Task: estimate the DFT-HSE06 result for BaLa2MgO5 in Immm.
Answer: calculated smallest direct gap 4.25 eV

Q: What does DFT-HSE06 give for AlGeO3 in #162?
A: The calculated smallest direct gap is 5.04 eV and the calculated electronic band gap E_g with SOC included is 5.04 eV.

Task: estimate the DFT-HSE06 result for SrHfGeO5 in #15.
Answer: calculated smallest direct gap 5.47 eV and calculated electronic band gap E_g with SOC included 5.46 eV

Q: What does HSE06+D3 give for Sb2TeSe2 in #160?
A: The calculated smallest direct gap is 0.47 eV, the calculated electronic band gap E_g with SOC included is 0.00 eV, the ρ_calc is 6.53 g/cm³ and the energy relative to competing phases is 7 meV atom⁻¹.

Q: What does DFT-HSE06 give for CsSmGeS4 in P212121 (remark: 4f levels left out)?
A: The calculated smallest direct gap is 3.59 eV.

Task: estimate the DFT-HSE06 result for GaOF in Pnma.
Answer: calculated smallest direct gap 5.00 eV, ρ_calc 5.08 g/cm³ and energy relative to competing phases 21 meV atom⁻¹

Q: What does DFT-HSE06 give for LaV3O9 in #11?
A: The calculated smallest direct gap is 4.38 eV, the ρ_calc is 4.16 g/cm³ and the energy relative to competing phases is 20 meV atom⁻¹.

Q: What does DFT-HSE06 give for CaSnSe2 in #141?
A: The calculated smallest direct gap is 0.96 eV and the calculated electronic band gap E_g with SOC included is 0.85 eV.

Task: estimate the DFT-HSE06 result for orthorhombic YTiO3.
Answer: calculated smallest direct gap 2.18 eV, ρ_calc 5.34 g/cm³ and energy relative to competing phases -11 meV atom⁻¹
Measurements on it find a band gap of 1.0 eV (perovskite, Mott insulator).

Q: What does r2SCAN+U give for Rh2O3(II)-type ferric oxide in #60?
A: The calculated smallest direct gap is 2.20 eV.
In the lab, Fe2O3 (corundum, R-3c) shows a smallest direct gap of 2.58 eV (photoelectrochemical spectral response).

Task: estimate the DFT-HSE06 result for BiOSe in #139.
Answer: calculated smallest direct gap 1.29 eV

Task: estimate the DFT-HSE06 result for Ag2HgSnTe2Se2 in #1.
Answer: calculated smallest direct gap 0.53 eV and calculated electronic band gap E_g with SOC included 0.38 eV

Q: What does DFT-HSE06 give for ZnGaSbTe in #160?
A: The calculated smallest direct gap is 1.31 eV.

Q: What does DFT-HSE06 give for AlAsO3 in R-3?
A: The calculated smallest direct gap is 5.70 eV.

Q: What does DFT-r2SCAN give for β-Ni2As2O7 in C2/m?
A: The calculated smallest direct gap is 2.89 eV.

Task: estimate the r2SCANh result for InGeTe in R-3m.
Answer: calculated smallest direct gap 0.12 eV, ρ_calc 5.44 g/cm³ and energy relative to competing phases 41 meV atom⁻¹

Task: estimate the DFT-HSE06 result for Ca2(O2)F2 in Cmce.
Answer: calculated smallest direct gap 5.72 eV

Task: estimate the DFT-HSE06 result for indium titanate (In2TiO5) in #62.
Answer: calculated smallest direct gap 3.71 eV

Q: What does DFT-HSE06 give for O3-NaRhO2 in R-3m?
A: The calculated smallest direct gap is 3.34 eV and the calculated electronic band gap E_g with SOC included is 3.23 eV.
In experiments on NaRhO2 (R-3m), the band gap is 1.8 eV (298 K, UV-vis diffuse reflectance).

Task: estimate the DFT-HSE06 result for InAsSe in #62.
Answer: calculated smallest direct gap 1.27 eV and calculated electronic band gap E_g with SOC included 1.24 eV

Task: estimate the DFT-HSE06 result for Zn3BeTe4 in I-42m.
Answer: calculated smallest direct gap 2.82 eV and calculated electronic band gap E_g with SOC included 2.48 eV

Task: estimate the DFT-HSE06 result for In2Ti2O7 in #227.
Answer: calculated smallest direct gap 2.25 eV and calculated electronic band gap E_g with SOC included 2.03 eV

Q: What does DFT-HSE06 give for ZnInAsTe in #160?
A: The calculated smallest direct gap is 0.91 eV, the calculated electronic band gap E_g with SOC included is 0.71 eV, the ρ_calc is 5.52 g/cm³ and the energy relative to competing phases is 14 meV atom⁻¹.

Q: What does DFT-HSE06 give for Zn2SnSiAs4 in #82?
A: The calculated smallest direct gap is 1.35 eV, the calculated electronic band gap E_g with SOC included is 1.23 eV, the ρ_calc is 5.09 g/cm³ and the energy relative to competing phases is 7 meV atom⁻¹.

Task: estimate the DFT-HSE06 result for BaNb3O7N in Cm.
Answer: calculated smallest direct gap 2.96 eV, calculated electronic band gap E_g with SOC included 2.68 eV, ρ_calc 5.08 g/cm³ and energy relative to competing phases 72 meV atom⁻¹

Q: What does DFT-HSE06 give for BaTm2S4 in Pnma (remark: 4f levels left out)?
A: The calculated smallest direct gap is 2.63 eV and the calculated electronic band gap E_g with SOC included is 2.60 eV.

Task: estimate the DFT-HSE06 result for TlCaBr3 in Pnma.
Answer: calculated smallest direct gap 4.89 eV

Q: What does DFT-HSE06 give for BaZrTeO6 in #149?
A: The calculated smallest direct gap is 4.38 eV.

Q: What does DFT-HSE06 give for bismuth oxysulfide (Bi2O2S) in #58?
A: The calculated smallest direct gap is 2.04 eV and the calculated electronic band gap E_g with SOC included is 1.26 eV.

Q: What does DFT-HSE06 give for Ag2BeSiO4 in #29?
A: The calculated smallest direct gap is 2.33 eV, the calculated electronic band gap E_g with SOC included is 2.31 eV, the ρ_calc is 5.87 g/cm³ and the energy relative to competing phases is 33 meV atom⁻¹.

Q: What does DFT-HSE06 give for Nb2MoO8 in #1?
A: The calculated smallest direct gap is 3.81 eV.

Task: estimate the DFT-HSE06 result for boron carbide (B4C) in #8.
Answer: calculated smallest direct gap 4.13 eV
Experiment gives B4C (rhombohedral, R-3m) a band gap of 2.1 eV (298 K, listed as direct).